Calculated properties

With MACE-MPA-0 (machine-learned potential), we obtain for Sn$_2$Cu$_3$Ni$_2$Co (Pm) (+1.5% axial strain in the [100] direction) a volume of 14 Å³/atom.
Calculations on Co$_3$RuSi$_4$ (R3) with PET-OMat-S (machine-learned potential) yield a volume of 12 Å³/atom.
Calculations on SnLi$_2$F$_6$ (P$\bar{3}$1m) with r²SCAN yield a volume of 11 Å³/atom.
Calculations on altaite (PbTe) with WC yield a volume of 34 Å³/atom. In experiments on it, the volume is 33.60 Å³/atom (diffraction).
With PET-OMat-S (machine-learned potential), we obtain for half-Heusler CrNiSb a volume of 17 Å³/atom.
Calculations on Mg$_2$Ba$_2$Li$_2$O$_5$ (P$\bar{3}$m1) with GGA-PBE yield a volume of 14 Å³/atom.
With PET-OMat-S+D3(BJ) (machine-learned potential), we obtain for AlB$_2$P$_2$Sb (P3m1) (pressure: 5 GPa) a volume of 16 Å³/atom.
Calculations on TiMo (Cmmm) with GGA-PBE yield a volume of 16 Å³/atom.
Calculations on ordered Ba$_{0.5}$Sr$_{0.5}$TiO$_3$ (P4/mmm) (P4/mmm configuration, 33% heteroatomic pairs) with PET-OMat-S (machine-learned potential) (remark: doubtful: the cells may differ in a second way, such as a distortion that only some of them made, so their differences needn't come from the stated change) yield a volume of 13 Å³/atom.
With GGA-PBEsol, we obtain for cubic NaBaCeSbO6 (F-43m) a volume of 15 Å³/atom.
With GGA-PBEsol, we obtain for SnPdAg$_2$ (Pm) (+0.8% axial strain in the [100] direction) a volume of 17 Å³/atom.
Calculations on ReWO$_6$ (P4/mmm) with rev-vdW-DF2 yield a volume of 13 Å³/atom.